Computed values

[rev-vdW-DF2] an adlayer of atomic Mo on Si-terminated hexagonal MoSi2(10-11), 1.07 nm² cell (remark: the surface itself rearranges; lies above a mixture of thinner and denser layers in rev-vdW-DF2; may be far too high, as forms that rebuild the surface were set aside): work function at an adsorbate density of 7.5 nm⁻² = 4.27 eV, mean atoms-in-molecules (Bader) net charge per adsorbate at 7.5 per square nanometre = 0.13 e, work function at an adsorbate density of 9.4 nm⁻² = 4.65 eV, mean atoms-in-molecules (Bader) net charge per adsorbate at 9.4 per square nanometre = 0.10 e
[optB88-vdW//rev-vdW-DF2] CH3C(CH3)N* dissociation to CH3C(CH2)N* + H* at the (321) surface of molybdenum (remark: not checked against measurements): surface reaction energy ΔE, each adsorbate in its own cell = -0.68 eV
[r²SCAN+rVV10] unsupported (112) nanosheet comprising 8 cationic layers of t-ZrO2 (P42/nmc), hkl in the 3.6 × 3.6 × 5.2 Å cell setting, NH-for-O substitution at 3 per 37 Å² on each face (remark: not checked against measurements): surface energy (mean of both faces, relative to the crystal and free NH3 and H2O at 0 K) = 3.07 J m⁻², relative energy ΔE with the bulk m-phase (P21/c) and isolated NH3 and H2O at 0 K as reference states = 946.6 meV per cation, ΔE_bulk of the parent phase relative to the m-phase (P21/c) = 60.9 meV per cation, ΔE per O → NH substitution vs. the bare slab (NH3 in, H2O out, negative if favorable) = 0.868 eV
[rev-vdW-DF2//r²SCAN+rVV10] Ge(110), with one H on each top Ge atom, etch step (*Ge)(*GeH)2GeH + HCl(g) → (*Ge)(*GeH)2GeCl + H2(g) (HCl replacing H), 1.36 nm² cell (remark: r2SCAN+rVV10 missed its lab check on barriers; a state may be no true minimum): Ea,rev (from adsorbed products) = 1.83 eV
[B3LYP-D4/C-PCM] the second intermediate in the aqueous oxidation of the Ge-Si bond of Ge(OSiH3)(SiH3)2-SiH3 (a cluster model of SiGe under its native oxide) by HO2⁻, 3 further explicit waters, etchant at 1 mol/L, multistep oxidation; at this point: with the bond whole: d(Ge–Si) for the bond to the leaving group = 2.835 angstrom
[LAK with a full core hole on r²SCAN geometries] a-In–Ga–Zn–O with cation ratio In:Ga:Zn = 1:3:2, O atom (neighbours Ga at 1.86 Å (which has 4 O), Ga at 1.87 Å (4 O), Zn at 2.16 Å (4 O), Zn at 2.33 Å (4 O)), defect-free quenched model 2 in its rearranged, lower-energy state, convolved with a 1 eV broadening function, energy axis calibrated on the observed ZnO peak (remark: such values missed their lab check; a learned potential made the glass): O K-edge XANES onset energy at σ = 0.25 Mb = 532.68 eV, center of gravity of the O K-edge absorption from 528 to 548 eV = 538.49 eV, energy of the 1st of 3 peaks in the oxygen K-edge X-ray absorption spectrum = 534.5 eV, O K-edge NEXAFS peak energy (2nd peak out of 3) = 537.1 eV, energy position of peak 3 of 3 in the O K-edge absorption spectrum = 545.7 eV
[CCSD(T)//PBE0-D3(BJ)] gas-phase reaction Si(nPr)Cl3 → SiHCl3 + propene (remark: not checked against measurements): molar enthalpy of reaction, Δ_rH_m, at 298 K = 133.4 kJ/mol
[r²SCAN+rVV10] amorphous SiO2 with 4.1 Si-CH3 per nm², band of the C-H stretch of CH3 bonded to Si (one mode per cell), 1.5 nm² cell (remark: not checked against measurements; one small patch, and a learned potential made the glass): IR intensity per cell from the dynamic dipole normal to the surface = 0.6 km/mol
[DFT (r2SCAN)] Nb3Se4 (P63/m): unit-cell parameter a = 10.123 angstrom, length of lattice vector c = 3.476 angstrom; vs experiment: a = 10.007, c = 3.467 Å (diffraction)
[PBEsol on HSE06 geometries] zincblende SiGe (F-43m), native Ge interstitial (Ge_i), an ordered alloy, charge +1, spin 1/2, about Cs symmetry, nucleus: Si with 2 Si at 2.44 Å and 4 Ge at 2.47 to 2.62 Å, part of the defect and with the most spin (remark: this charge is never the stable one; the isotropic part lacks core polarization): isotropic hyperfine constant a(²⁹Si) = -80.8 MHz, ²⁹Si anisotropic hyperfine parameter b (with A∥ = a + 2b) = -26.3 MHz
[scalar-relativistic MP2] isolated neutral K–Bi diatomic system, lowest electronic state found, relative to the separated-atom limit (remark: not checked against measurements; lacks spin-orbit coupling, which matters here): pair interaction energy at an interatomic distance of 1.1 Å = 136.9 eV, pair interaction energy at an interatomic distance of 1.2 Å = 94.59 eV, pair interaction energy at an interatomic distance of 1.3 Å = 65.69 eV, pair interaction energy at an interatomic distance of 1.4 Å = 45.72 eV, pair interaction energy at an interatomic distance of 1.5 Å = 31.90 eV, pair interaction energy at an interatomic distance of 1.6 Å = 22.33 eV
[optB88-vdW//rev-vdW-DF2] the reaction AlClI* → AlCl* + I* on Al-terminated γ-TiAl(110) (remark: the same calculation in rev-vdW-DF2 missed its lab check): energy barrier for the surface reaction from the adsorbed initial state = 0.21 eV
[ωB97M-V//ωB97X-D3(BJ)] gaseous SiOBr2, name: dibromooxosilicon: vertical ionization energy = 10.86 eV, AIE = 10.32 eV
[ωB97X-D3(BJ)] the reactant complex of the gas-phase protolysis MoO2Cl2 + HCOOH → MoO2(HCOO)Cl + HCl, singlet: entropy change from the isolated reactants at 298 K and 1 bar = -161.7 J/(mol K), q_Hirshfeld (first reactant fragment) = -0.14 e
[PBE0-D3(BJ)] the gas-phase reaction TeH(NHtBu) → TeH + NHtBu (remark: not checked against measurements; spin-orbit coupling is treated only roughly): bond strength as the dissociation enthalpy at T = 298 K = 188.7 kJ/mol, reaction entropy change at 298 K, 1 bar = 159 J/(mol K)
[r²SCAN+rVV10] Ce-doped polar orthorhombic ZrO2 (Pca2₁) with Ce on 6.25% of cation sites, (111) epitaxial film, biaxial strain of -2%, alloy modelled by one Zr30Ce2O64 SQS, spatially uniform switching where the spacer layers turn polar and the polar layers turn into spacers (remark: not checked against measurements): ferroelectric switching energy barrier = 22.2 meV per formula unit, energy of the switched state referenced to the as-built state, dopants staying on the same sites = 0.0 meV per formula unit, spontaneous polarisation along c, taken as half the switched charge = 53.8 μC/cm², out-of-plane Ps = 32.1 μC/cm²
[DFT (r2SCAN)] amorphous InGaZnO4, Zn atom (bonded to 4 O; 3.82 Å from the defect) at interstitial H (charge -1; as a hydroxyl; nearest metals Zn at 2.6 Å, Zn at 2.7 Å, In at 2.7 Å, In at 2.9 Å and Zn at 3.4 Å) (remark: such values missed their lab check; a learned potential made the glass; it may ionize in a larger cell; metals trap two of the electrons, and in HSE06 such forms are almost never as stable as charge +1): ⁶⁷Zn quadrupolar coupling constant C_Q = 18.9 MHz, quadrupole asymmetry parameter η = 0.71
[B3LYP-D4/C-PCM] the first transition state in the aqueous oxidation of the In-As bond of In(OH)2(H2O)-AsH2 (a cluster model of InAs) by H2O2, 3 further explicit waters, etchant at 1 mol/L, multistep oxidation; at this point: As-O forms, O-O breaks and 2 H transfers: d(In–As) for the bond to the leaving group = 2.585 angstrom, abs(ν_imag) = 548 cm-1
[HSE06 ΔSCF on r²SCAN+rVV10 geometries] hydroxylated (111) surface of MgO with a bridging OH coverage of 13.1 nm⁻², O atom (in C2F3O2; bonded to C, and to 3 Mg of the surface) of the adsorbed product of the step OH* + CF3COOH → O2CCF3* + H2O, θ = 1.09 nm⁻² (remark: its lab check passed, but had no case like this; the product may have lower forms): O 1s XPS peak position on a binding-energy scale zeroed at the adsorbate-free surface's vacuum level and calibrated with one measured line = 535.59 eV, O 1s BE shift from the substrate signal = 3.50 eV
[r²SCAN with an RPA correction] SiC (P63mc), single-layer Shockley stacking fault, (4,2) in Zhdanov's notation, in the (0001) plane, 6H polytype, stacking in Zhdanov notation, counted towards the silicon face: fault energy per unit area = 1.5 mJ/m²
[r²SCAN+rVV10//rev-vdW-DF2] reaction Ru(dmbd)* → Ru* + dmbd* on Ru(0001), dmbd: 2,3-dimethylbutadiene (remark: the same calculation in rev-vdW-DF2 missed its lab check; DFT didn't follow the whole path): energy barrier for the surface reaction from the adsorbed initial state = 0.70 eV
[r²SCAN-D4//ωB97X-D3(BJ)] gas-phase dissociative ionization e⁻ + HfCl4(NCMe) → HfCl4 + MeCN⁺ + 2 e⁻, NCMe: acetonitrile (remark: not checked against measurements): minimum energy thermochemically required for the reaction at 0 K = 12.40 eV
[rev-vdW-DF2//r²SCAN+rVV10] Br2 adsorbed at the fluorinated (-111) face of monoclinic HfO2, 18.3 F per square nanometre, non-dissociative adsorption, θ = 0.76 nm⁻² (remark: not checked against measurements; the surface is metastable, as it has a lower form): adsorption energy (negative if bound) = -0.32 eV
[r²SCAN on r²SCAN+rVV10 geometries] Si28B6P4O75 model of BPSG with three B and two P for every 14 Si, reaction P-O + HF → P-F + H-O of one molecule with one P-O bond, one typical site, d(P–O) = 1.56 Å, ∠P–O–Si = 151°, attacked P coordination 4 O, leaving O coordination 1 P + 1 Si (remark: barely checked against measurements; the glass is a bond-switching model; other bonds change too; probably about 0.2 eV too low, to judge by coupled cluster on molecules; the highest of 3 saddles; the H passes by way of another atom; a higher saddle may lie on the way): ETS (vs. free gas + empty glass) = 0.99 eV, E_act with respect to the molecule's most favorable state next to the bond = 1.42 eV